A sheet of InScS3 was studied in DFT-PBEsol, where its mean distance to the nearest neighbour equals 2.530 Å, its height between the outermost atoms equals 5.911 Å, its lattice constant a equals 3.738 Å and its mean distance from the S site to its first shell of neighbours equals 2.625 Å.
Mg6S5Se [P3m1, trigonal] was studied in DFT (LDA), where its volume equals 22.4 Å³/atom.
Within GFN1-xTB (tight binding), ZB InP (under biaxial strain of -1.5% in the (001) plane) is found to have a volume of 26.3 Å³/atom. In the lab, unstrained InP (F-43m) shows a volume of 25.03 Å³/atom (diffraction).
Within DFT-PBEsol, In5GaSbPAs4 [Pm] is found to have a formation energy of -0.17 eV/atom.
ordered MnS0.5Te0.5 [Pm, monoclinic] (under uniaxial strain of +0.75% in the [100] direction) was studied in DFT-HSE06, where its computed band gap equals 1.20 eV.
Y3InAlN5 [Cm, monoclinic] was studied in PET-OMat-S (machine-learned potential), where its volume equals 13.6 Å³/atom.
Within MACE-MPA-0 (machine-learned potential), MnCoAs [P4/nmm] (remark: without LO-TO splitting) is found to have a highest zone-center phonon frequency of 257 cm-1.
PbCaSn2O6 [I-42m] was studied in DFT-r2SCAN, where its volume equals 13.1 Å³/atom.
Within PBEsol+D3, α-cristobalite-like CO2 [P41212] (-1.2% biaxial strain in the (001) plane) is found to have a hole mass (harmonic mean over directions) of 1.389 m_e.
SbGa2AlN4 [P-42m, tetragonal] was studied in DFT-PBEsol, where its density equals 5.594 g/cm³, its mean distance to the nearest neighbour equals 1.978 Å, its lattice constant a equals 4.690 Å, its lattice constant c equals 4.644 Å and its mean distance from the Sb site to its 4 nearest neighbours equals 2.210 Å.
WMoN2 [P-3m1] (+1.5% uniaxial strain along [0001], other dimensions held) was studied in DFT-PBE, where its computed band gap equals 0.00 eV.
YTaO4 [C2/m, monoclinic] was studied in DFT-PBEsol, where its formation energy equals -3.29 eV/atom. Measurements on YTaO4 (M' monoclinic, P2/c) find a formation enthalpy of -2067 kJ/mol, or -3.571 eV/atom (powder, 298 K, oxide melt solution calorimetry with literature oxide enthalpies).
bcc Sc was studied in DFT-r2SCAN, where its elastic constant C44 equals 26.13 GPa and its Poisson's ratio (Hill average) equals 0.384. In experiments on Sc (P63/mmc), the Poisson's ratio is 0.279 (polycrystal, 295 K).
Within DFT (LDA), TiFe [Pm-3m] is found to have a density of states within about 0.2 eV of the Fermi level of 0.324 states/eV per atom and a mean Fermi velocity of 4.486 10⁵ m/s.
BiCuSeO [P4/nmm, tetragonal] (under uniaxial strain of +0.8% in the [100] direction) was studied in PET-MAD-S 1.6 (machine-learned potential), where its energy relative to the unstrained cell equals 0.297 meV/atom and its uniaxial stress, positive in tension equals 0.711 GPa.
Mo3ReS8 [P-6m2, hexagonal] (at 2 GPa) was studied in GFN1-xTB (tight binding) (remark: doubtful: it relaxed to a cell whose proportions differ from the given one's by over 8%), where its volume equals 17.1 Å³/atom.
Zn4As2Se [P-6m2, hexagonal] was studied in HSE03, where its computed band gap equals 0.00 eV.
Within r²SCAN+SOC, HfTa3Nb2N6 [P3m1, trigonal] (remark: doubtful: it includes the strain energy of another functional's geometry) is found to have a formation energy of -1.16 eV/atom.
Within DFT (LDA), ordered Zr0.25Ti0.75O2 [Cm, monoclinic] (+2.4% biaxial strain in (100), no Poisson relaxation) (remark: doubtful) is found to have a hole mass (harmonic mean over directions) of 4.892 m_e.
BiInH6 [Fm-3m, cubic] was studied in PET-OMAD-S (machine-learned potential), where its volume equals 16.0 Å³/atom.
Within DFT-PBEsol, Ga5InN6 [R3, rhombohedral] is found to have a computed smallest direct gap of 1.360 eV.
Zn4SeTe3 [P3m1] was studied in GW (G0W0 from PBE), where its computed smallest direct gap equals 1.319 eV.
Within DFT-PBEsol, a 2D sheet of Y2OSe2 (remark: doubtful: the gap is so narrow that the bands may be crossed or inverted) is found to have a computed smallest direct gap of 0.120 eV.
LaLuO3 [P3m1] (-1.6% biaxial strain in the (0001) plane) was studied in MACE-MPA-0 (machine-learned potential), where its lowest optical phonon at the zone centre (negative if imaginary) equals 82.73 cm⁻¹.
Within PET-OMat-S+D3(BJ) (machine-learned potential), AgAuI2 [P3m1, trigonal] is found to have a volume of 30.4 Å³/atom.
CuCo2GaO4 [C2/m, monoclinic] was studied in PET-MAD-S 1.6 (machine-learned potential), where its bulk modulus equals 178 GPa.
Within DFT-r2SCAN, SnHfO4 [Cmmm, orthorhombic] is found to have a density of 8.128 g/cm³, a mean distance to the nearest neighbour of 2.071 Å, a lattice constant a of 6.769 Å, a lattice constant b of 6.819 Å, a lattice constant c of 3.198 Å and a mean distance from the Hf site to its 6 nearest neighbours of 2.075 Å.
Within DFT-PBE, Li2PdO2 [Immm, orthorhombic] (under biaxial strain of +3% in the (100) plane) is found to have a volume of 11.1 Å³/atom. Measurements on unstrained Li2PdO2 (Immm) find a volume of 10.41 Å³/atom (diffraction).
Cu2VN2Br [P-6m2, hexagonal] was studied in SevenNet-l3i5 (machine-learned potential), where its volume equals 12.1 Å³/atom.
Within SevenNet-0 (machine-learned potential), ordered Mg0.75Cd0.25O [P2/m, monoclinic] (constrained to the Mg3ZnO4 lattice) is found to have a shear modulus (Hill average) of 83.07 GPa, a Young's modulus (Hill average) of 219.0 GPa, a Poisson's ratio (Hill average) of 0.318, a longitudinal speed of sound in a polycrystal of 7.674 km/s, a transverse speed of sound in a polycrystal of 3.961 km/s and an elastic Debye temperature of 617.5 K.
Within DFT-PBEsol, AuCu3-type YIn3 [Pm-3m] is found to have a volume of 23.6 Å³/atom. Measurements on YIn3 (Pm-3m) find a volume of 24.33 Å³/atom (diffraction).
Within PBEsol+D3(BJ), ordered MgS0.5Se0.5 [R-3m, rhombohedral] (+2.4% biaxial strain in (11-20), no Poisson relaxation) is found to have a lowest optical phonon at the zone centre (negative if imaginary) of 127.2 cm⁻¹.